DFT results

crystal  space group  system  functional  remark  result  measured
MgZn₃Te₄  -  (112̄0)-oriented slab, ~11 Å thick  optB88-vdW  -  calculated minimum direct energy gap 2.211 eV  -
Cs₂ZrBr₅I  I4mm  neutral lithium interstitial, cell size N_atoms = 36  revM06  -  calculated largest energy gap near the Fermi level 2.820 eV; total magnetization of the cell 1 μB; maximum spin magnetic moment on a single atom 0.363 μB  -
Mg₄La₅Ag  P4/mmm  neutral magnesium antisite on the silver site, cell size N_atoms = 40  vdW-DF2  -  density of electronic states g(E) within roughly 0.4 eV on either side of the Fermi level 1.089 states/eV per atom  -
Rb₂MoO₂S₂  C2/c  (0 0 1)-oriented surface, 8.4 Å thick  r2SCAN  -  VBM depth below vacuum 5.93 eV  -
Ca3Ag3As2Sb  P-62m  (10-10) surface, 12.5 Å film  vdW-DF2  -  calculated band gap Eg 0.00 eV  -
CdSe  C2  -  HSE06  doubtful  average volume per atom 25.7 A^3/atom  CdSe (P63mc): volume 28.05 Å³/atom (diffraction)
CrAl  P4/nmm  (0 0 1)-oriented surface, 11.6 Å thick  HSEsol  -  calculated band gap Eg 0.00 eV  -
AgCu2  I4/mmm  (101) surface, 10.6 Å film  r²SCAN+SOC  doubtful: it includes the strain energy of another functional's geometry  surface energy per unit area 1.38 J m⁻²  -
BaAl₂Te₄  P4/nbm  (1 0 0)-oriented surface, 8.4 Å thick  HISS  -  VBM depth below vacuum 6.38 eV  -
Ti4SiC2As  P-6m2  neutral Si vacancy, 32-atom cell, from the pure elements  r2SCAN  -  formation energy 2.13 eV  -
In₄AsSb₃  Pm  neutral arsenic vacancy, pure-element reservoirs, 32-atom supercell  PET-OMat-S (machine-learned potential)  -  formation energy 2.04 eV  -
TiNb₂Al₂  P4/mbm  neutral titanium vacancy, cell size N_atoms = 30  r2SCAN  -  mean radial shift ⟨Δr⟩ of the defect's first neighbours (negative if inward) 0.033 Å; maximum atomic displacement in the host lattice 0.119 Å  -
Cu2InGaSe2Te2  C2  (100) surface, 5.9 Å film  PET-OMAD-S (machine-learned potential)  -  surface energy per unit area 0.47 J m⁻²  -
Ti₄IrAu  P4/mmm  copper-for-iridium substitution, site fraction 1/4  vdW-DF-C09  -  density of electronic states g(E) within roughly 0.4 eV on either side of the Fermi level 0.640 states/eV per atom  -
SrCrMn₂F₈  Cmmm  (0 1 0)-oriented surface, 11.1 Å thick  r2SCAN  not the ground state  net magnetic moment μ 1.17 μB per atom  -
Au₇Ag₅  C2/m  -  r²SCAN-L  doubtful  density of electronic states g(E) within roughly 0.4 eV on either side of the Fermi level 0.251 states/eV per atom  -